DFT results

tetragonal Cu$_{3}$Hg$_{2}$Ga$_{3}$Te$_{8}$ [P$\bar{4}$, tetragonal] by DFT-HSE06 => calculated least direct gap 0.87 eV, calculated band gap with spin-orbit coupling 0.61 eV
monoclinic Cd$_{2}$Zn$_{2}$Te$_{3}$Se [C2, monoclinic] by HSEsol => calculated least direct gap 1.69 eV, calculated band gap with spin-orbit coupling 1.44 eV, density 5.81 g/cm³, energy above competing phases 25 meV/atom
tetragonal Li$_{2}$BaSnTe$_{4}$ [I$\bar{4}$2m, tetragonal] by DFT-HSE06 => calculated least direct gap 1.22 eV
defect chalcopyrite ZnAl$_{2}$Se$_{4}$ by DFT-HSE06 => calculated least direct gap 3.36 eV; vs lab value: band gap 3.52 eV (13 K, optical energy gap)